| formula | space group | case | method | remark | mean atomic volume [Å³ per atom] | measured |
|---|---|---|---|---|---|---|
| CSi | No. 12 | - | GFN1-xTB (tight binding) | - | 11.6 | CSi (R3m): volume = 10.36 Å³/atom (diffraction) |
| MoSi6W2 | No. 21 | under 5 GPa pressure | DFT (LDA) | - | 12.8 | - |
| ZnWO4 | P2/c | +0.75% uniaxial strain along [100] | DFT (LDA) | - | 10.6 | unstrained ZnWO4 (P2/c): volume = 11.07 Å³/atom (293 K, diffraction) |
| CsNdTe2 | R-3m | - | DFT-PBEsol | not the ground state | 40.1 | volume = 40.78 Å³/atom (diffraction) |